Simulation summary

At the DFT-r2SCAN level, Ag₄Cu₃AuSb₄ (I-42m, no. 121) shows a V/N of 19.5 Å³ per atom.
According to DFT-PBEsol, Mn₅Ga (Cmmm, no. 65) has a mass per unit volume of 8.579 g/cm³, an average distance from each atom to its closest neighbor of 2.384 Å, a lattice parameter a of 3.814 Å, a b-axis lattice constant of 9.165 Å, a unit cell dimension c of 3.814 Å and an average Ga-site bond length (12 nearest neighbors) of 2.571 Å.
According to DFT-PBEsol, MgZn3S3Se (R3m) has a ΔHf of -0.92 eV per atom.
At the DD-RSH-CAM+SOC level, KRbMgZn₂Se₄ (Cm, no. 8) shows a calculated smallest direct gap of 3.576 eV.
At the vdW-DF3-opt2 level, NaHf₂N₃ (P-3m1, no. 164) (remark: without LO-TO splitting) shows a highest-frequency Γ mode without LO–TO splitting of 634 1/cm.
According to DFT-HSE06, Y₂TiAlC (P4/mmm, no. 123) has a density of states N(E) averaged over approximately EF ± 0.4 eV of 0.519 states/eV per atom.
At the DFT (LDA) level, Sr2ScAuO6 (Fm-3m) (on the lattice of Ba2ScAuO6) shows a relative permittivity εr (electronic contribution, averaged over directions) of 6.233, a direction-averaged n(0) of 2.497 and a double refraction (ne − no) of 0.000.
According to DFT-PBEsol, YNbO4 (P21/c) has a V/N of 13.0 Å³ per atom. As measured, YNbO4 (C2/c) has a volume of 12.36 Å³/atom (diffraction).